Calculated properties

- orthorhombic CaPb₂Te₃ [No. 71], +0.5% [010] uniaxial strain: BLYP mean electron effective mass 0.17 m_e
- orthorhombic Ca₂CeIr [No. 63]: DFT (PBEsol) net magnetic moment 0.23 μB/atom
- tetragonal Ga₂Al₄P₃Sb₃ [No. 115], biaxially strained by -1.2% in the (001) plane: HSE06 hybrid DFT strain normal to the (001) plane 1.097 %
- rhombohedral LiFeF₆ [No. 148]: PBEsol+SOC largest spin moment on one atom 2.322 μB, largest orbital moment on one atom, in size 0.002 μB
- tetragonal TlS [No. 140]: DFT (PBEsol) volume 25.3 Å³/atom; vs expt.: volume = 25.76 Å³/atom (diffraction)
- AlBiO3 [C2/m], -2% biaxial strain in the (001) plane: HSE06 hybrid DFT calculated smallest direct gap 3.842 eV, median energy of the optical transitions 7.738 eV
- orthorhombic IrCo₅Ag₂ [No. 38], +0.5% [001] uniaxial strain: DFT (PBEsol) lattice constant a 4.196 Å, lattice constant b 5.408 Å, lattice constant c 8.924 Å, density 11.52 g/cm³, mean distance to the nearest neighbour 2.470 Å, shortest distance from Co to its first shell of neighbours 2.385 Å
- γ-PbGe₄O₉, +2.4% [100] uniaxial strain: PET-MAD-S 1.6 (machine-learned potential) energy relative to the unstrained cell 2.937 meV/atom, uniaxial stress, positive in tension 3.059 GPa
- cubic Cu₆InO₈ [No. 225]: rSCAN calculated band gap 0.00 eV
- TiPtS3Se [Pm]: rev-vdW-DF2 formation energy -0.89 eV/atom
- orthorhombic AgS₂TaO₇ [No. 63], biaxially strained by -0.8% in the (100) plane: PET-OMat-S+D3(BJ) (machine-learned potential) volume 13.8 Å³/atom
- tetragonal Ti₂Rh₄Ni₂B [No. 139], uniaxially strained by +2% along [110], zero transverse strain: DFT (PBEsol) density of states within about 0.2 eV of the Fermi level 0.662 states/eV per atom, energy relative to the unstrained cell 5.590 meV/atom, uniaxial stress, positive in tension 6.968 GPa
- monoclinic KInS₂ [No. 5]: r2SCAN0 calculated smallest direct gap 4.332 eV
- orthorhombic Ti₆AlGaN₂ [No. 38]: DFT-LDA density of states within about 0.2 eV of the Fermi level 0.626 states/eV per atom
- cubic TaPd₇ [No. 225]: OFR2 volume 14.8 Å³/atom
- tetragonal Y₂FeAu [No. 123]: DFT (PBEsol) (remark: doubtful) density of states within about 0.2 eV of the Fermi level 1.033 states/eV per atom, mean Fermi velocity 3.311 10⁵ m/s, largest spin moment on one atom 1.512 μB, magnetocrystalline anisotropy (positive for an easy axis) -0.252 meV/atom
- PtN2O2 [R-3m], +1.2% uniaxial strain along [1-100]: r2SCAN+D3(BJ) lattice constant a 3.171 Å, density 6.270 g/cm³, mean distance to the nearest neighbour 1.666 Å, shortest distance from Pt to its first shell of neighbours 2.039 Å, longest distance from Pt to its first shell of neighbours 2.046 Å, mean transverse strain -0.362 %
- tetragonal BiOI [P4/nmm]: rVV10 shear modulus (Hill average) 20.37 GPa, Young's modulus (Hill average) 51.57 GPa, elastic constant C11 98.37 GPa, elastic constant C12 41.72 GPa, elastic constant C13 19.11 GPa
- monoclinic C₅H₁₃Cl₃N₂Cd [No. 4]: SevenNet-0+D3(BJ) (machine-learned potential) (remark: without LO-TO splitting) highest zone-center phonon frequency 3255 cm-1
- orthorhombic SnIn₂GeP₄ [No. 42], biaxially strained by -1.5% in the (001) plane: mBEEF density of states within about 0.2 eV of the Fermi level 0.106 states/eV per atom
- NbCo2 [P63/mmc]: PBEsol+SOC net magnetic moment 0.24 μB/atom
- Fe3Rh2PdNi6 [Pmm2]: DFT (PBEsol) density of states within about 0.4 eV of the Fermi level 0.944 states/eV per atom, spin polarisation near the Fermi level -29.40 %, largest spin moment on one atom 2.968 μB
- orthorhombic Be₃MoN₃ [No. 63]: PET-OMat-S (machine-learned potential) (remark: without LO-TO splitting) highest zone-center phonon frequency 1119 cm-1
- rhombohedral Cd₅S₄Se [No. 160], biaxially strained by +0.5% in the (0001) plane: DFT-LDA calculated smallest direct gap 0.446 eV
- orthorhombic LiCa₅Cd₅Sn [No. 44]: HSE06 hybrid DFT calculated band gap 0.00 eV
- orthorhombic CTe₂ [No. 62]: HSE06+D3(BJ) calculated band gap 1.21 eV
- cubic NbO₂ [No. 205]: SOGGA11 density of states within about 0.4 eV of the Fermi level 0.781 states/eV per atom
- CaZrSiGeO7 [P1], -2.4% biaxial strain in the (001) plane, other dimensions held: HSE06 hybrid DFT (remark: doubtful: two programs disagree under PBEsol) energy relative to the unstrained cell 15.72 meV/atom
- monoclinic Li₂UTe₃ [No. 12]: SevenNet-0 (machine-learned potential) bulk modulus 28 GPa
- hexagonal SrAuP [No. 187]: PET-OMat-S (machine-learned potential) elastic constant C44 26.93 GPa, Poisson's ratio (Hill average) 0.283, longitudinal speed of sound in a polycrystal 3.831 km/s, transverse speed of sound in a polycrystal 2.109 km/s, elastic Debye temperature 243.8 K
- C2H6N4Se2 [P21/c], +1.5% biaxial strain in the (001) plane: DFT-LDA hole mass (harmonic mean over directions) 1.354 m_e
- TaIr2 [Fd-3m]: WC density of states within about 0.2 eV of the Fermi level 1.202 states/eV per atom